Ga₄TeSe₃ [P3̄m1, #164], P3̄m1 ordering, 17% unlike pairs
functional: LDA
mean atomic volume: 25 Å³ per atom

GeSiCSn [P3m1, #156]
functional: GGA-PBEsol
mean atomic volume: 18 Å³ per atom

Li₂PbGeS₄ [P4̄2₁m, #113]
functional: r²SCAN
mean atomic volume: 22 Å³ per atom

NiAl₂ [Immm, #71], -1.6% equibiaxial strain in (001)
functional: r²SCAN
mean atomic volume: 13 Å³ per atom

NaCl [P6₃/mmc, #194]
functional: PET-OMat-S (machine-learned potential)
mean atomic volume: 28 Å³ per atom
observed: NaCl (Fm-3m): volume 22.42 Å³/atom (295 K, diffraction)

HfTa₃C₄ [Pm3̄m, #221], pressure: 2.5 GPa
functional: PET-OMAD-S (machine-learned potential)
mean atomic volume: 11 Å³ per atom

AlB2As3 [Amm2]
functional: rVV10
mean atomic volume: 22 Å³ per atom

Ru₂Co₃Ni₃ [P4mm, #99]
functional: SevenNet-0 (machine-learned potential)
mean atomic volume: 12 Å³ per atom

BaPbTi₂O₆ [P4/mmm, #123]
functional: PET-OMat-S (machine-learned potential)
mean atomic volume: 13 Å³ per atom

TiNbO₄ [Pmma, #51], -0.75% [010] uniaxial strain
functional: GGA-PBEsol
mean atomic volume: 18 Å³ per atom

In₇AlP₇As [Pm, #6], +1.5% equibiaxial strain in (001)
functional: MACE-MPA-0 (machine-learned potential)
mean atomic volume: 27 Å³ per atom

Zn2SeTe [P3m1]
functional: Stillinger-Weber (force field)
mean atomic volume: 26 Å³ per atom